Computed values

compound & space group & observed & method & shear modulus [GPa] & Young's modulus [GPa] \\
\hline
M-YTaO4 & C2/c & YTaO4 (P2/c): Young's modulus 182 GPa (film, nanoindentation) & r²SCAN & 78 & 202 \\
ZrPdAl & Amm2 & - & GGA-PBEsol & 78 & 200 \\
LaIr2P & Cmcm & - & r²SCAN & 79 & 206 \\
orthorhombic CrVO4 & - & - & r2SCAN+U+rVV10 & 63 & 159 \\
Eu4In2N & I41/amd & - & r²SCAN & 29 & 70 \\
Li2Zn5Si5O16 & P1 & - & r2SCAN+U & 37 & 93 \\
Bi3SbS6 & P21/m & - & r2SCAN+rVV10 & 19 & 48 \\
MgMn9Co8Al18 & C2/m & - & r²SCAN & 73 & 176 \\
Sr2Hf3O8 & C2/m & - & r2SCAN+rVV10 & 51 & 135 \\
La8InBi5 & I-4 & - & r²SCAN & 24 & 62 \\
Tl3UF7 & Cm & - & r2SCAN+rVV10 & 9 & 25 \\
Hf6CO2 & P-31m & - & r²SCAN & 83 & 216 \\
MoCrAl2B2 & Amm2 & - & r²SCAN & 153 & 370 \\
Sr7Bi3O2 & I4/mmm & - & r2SCAN+rVV10 & 22 & 55 \\
Ti2NbSi & P42/n & - & r²SCAN & 86 & 218 \\
La2Pd3Cd & Pmc21 & - & r²SCAN & 23 & 63 \\